Q: What does r2SCAN give for the cesium copper selenide CsCuSe (#194)?
A: The calculated smallest direct gap is 0.674 eV.

Q: What does HSE06+D3(BJ) give for cinnabar-type HgSe (P3221)?
A: The calculated smallest direct gap is 1.522 eV and the median energy of the optical transitions is 4.250 eV.
Measurements on HgSe (F-43m) find a band gap of 0.0 eV (zero-gap material).

Task: estimate the GW (G0W0@r2SCAN) result for ScPO4 (Cmcm).
Answer: calculated smallest direct gap 6.722 eV

Q: What does TASK give for Ga2B2P3Sb (R3m) (+3% biaxial strain in the (0001) plane)?
A: The calculated smallest direct gap is 0.565 eV.

Task: estimate the r2SCAN+D3(BJ) result for the tin platinum oxide SnPtO₄ (#65) ((100) in-plane biaxial strain of +1.5%, no out-of-plane cell relaxation) (remark: doubtful: the gap is so narrow that the bands may be crossed or inverted).
Answer: calculated smallest direct gap 0.077 eV

Task: estimate the mTASK result for the strontium cadmium antimonide Sr₂CdSb₂ (#36).
Answer: calculated smallest direct gap 1.682 eV

Q: What does r2SCAN give for NaZrPO5 (C2/c) (+1.2% biaxial strain in the (001) plane)?
A: The calculated smallest direct gap is 4.670 eV.

Task: estimate the BEEF-vdW result for In₂TeS₄ (#12).
Answer: calculated smallest direct gap 1.146 eV

Task: estimate the GW (G0W0@HSE06) result for CaS₂C₂O₆F₆ (#148).
Answer: calculated smallest direct gap 10.86 eV

Q: What does HSE06 give for Ta₄Ru₂NiPdSn₄ (#82)?
A: The calculated smallest direct gap is 1.226 eV.

Q: What does HSE06 give for BaScGeF (#129) (keeping the BaScSiF lattice)?
A: The calculated smallest direct gap is 1.438 eV.

Task: estimate the GW (G0W0@r2SCAN) result for the barium bismuth oxide Ba₂Bi₂O₇ (#12).
Answer: calculated smallest direct gap 3.162 eV

Q: What does DD-r2SCANH give for Sr2LaTaO6 (C2/m)?
A: The calculated smallest direct gap is 6.294 eV.

Q: What does r2SCANh give for the cobalt tungsten silicide Co₂WSi₃ (#115) ((001) in-plane biaxial strain of +1.6%, no out-of-plane cell relaxation)?
A: The calculated smallest direct gap is 1.095 eV.

Task: estimate the HSE06+D3(BJ) result for Sc₂S₂Se (#160).
Answer: calculated smallest direct gap 2.854 eV and hole mass (harmonic mean over directions) 0.754 m_e

Task: estimate the HSE06+D3(BJ) result for C₄HN₅ (#14) (+1% uniaxial deformation along [100]).
Answer: calculated smallest direct gap 5.189 eV

Task: estimate the evGW0@r2SCAN result for CH₃SiNO (#62) (4 GPa).
Answer: calculated smallest direct gap 8.950 eV

Q: What does LDA give for the rubidium lithium selenide RbLiSe (#129) (-1.2% uniaxial deformation along [100])?
A: The calculated smallest direct gap is 2.263 eV.

Q: What does LAK give for LaMoN3 (P21/m) (-1% biaxial strain in the (001) plane)?
A: The calculated smallest direct gap is 1.794 eV.

Task: estimate the GW (G0W0@PBE) result for selenium (#20) (+0.5% uniaxial deformation along [100]).
Answer: calculated smallest direct gap 1.946 eV
When unstrained Se (P3221) is measured, the smallest direct gap is 1.95 eV (at an unstated temperature).

Q: What does PBEsol give for Cs3SO4Br (P-43m)?
A: The calculated smallest direct gap is 3.553 eV.

Q: What does HSE06 give for calcium metavanadate (#12) (under biaxial strain of +2.4% in the (001) plane)?
A: The calculated smallest direct gap is 4.570 eV, the energy relative to the unstrained cell is 4.141 meV/atom and the mean in-plane stress, positive in tension is 1.932 GPa.

Q: What does evGW0@r2SCAN give for SbInO₃ (#62) (shear strain of +2.4% between the [010] and [001] directions)?
A: The calculated smallest direct gap is 3.219 eV.

Task: estimate the r2SCAN result for BiN₂F₅ (#71) ((100) in-plane biaxial strain of +3%, no out-of-plane cell relaxation).
Answer: calculated smallest direct gap 3.239 eV

Task: estimate the DD-PBE0 result for magnesium hexafluorostannate (#148).
Answer: calculated smallest direct gap 11.60 eV

Q: What does HSE06@PBE give for a sheet of tin disulfide (biaxial in-plane strain ε = +1.2%)?
A: The calculated smallest direct gap is 2.687 eV.

Q: What does DD-RSH-CAM give for hawleyite (cadmium sulfide)?
A: The calculated smallest direct gap is 2.599 eV.
As measured, it has a band gap of 2.4 eV (sphalerite).

Task: estimate the HSE06 result for La₄Cu₄O₄SSe₃ (#99) (+1.6% uniaxial deformation along [110]).
Answer: calculated smallest direct gap 2.704 eV and hole mass (harmonic mean over directions) 0.636 m_e

Task: estimate the r2SCAN result for strontium pyrovanadate (#12).
Answer: calculated smallest direct gap 3.823 eV
Experimentally, Sr2V2O7 (P-1) has a band gap of 2.97 eV (powder, UV-visible absorption edge).

Q: What does HSE06 give for ordered Cd₀.₄Zn₀.₆S₀.₄Te₀.₆ (#160) (under biaxial strain of -2% in the (0001) plane)?
A: The calculated smallest direct gap is 0.825 eV, the energy relative to the unstrained cell is 7.214 meV/atom and the mean in-plane stress, positive in tension is -2.041 GPa.

Task: estimate the HSE06 result for YGeTaO₆ (#102) (keeping the ScGeTaO₆ lattice).
Answer: calculated smallest direct gap 4.445 eV

Task: estimate the CAM-B3LYP result for CB₄Cl₆O (#160) (shear strain of +4.5% between the [112̄0] and [0001] directions).
Answer: calculated smallest direct gap 8.600 eV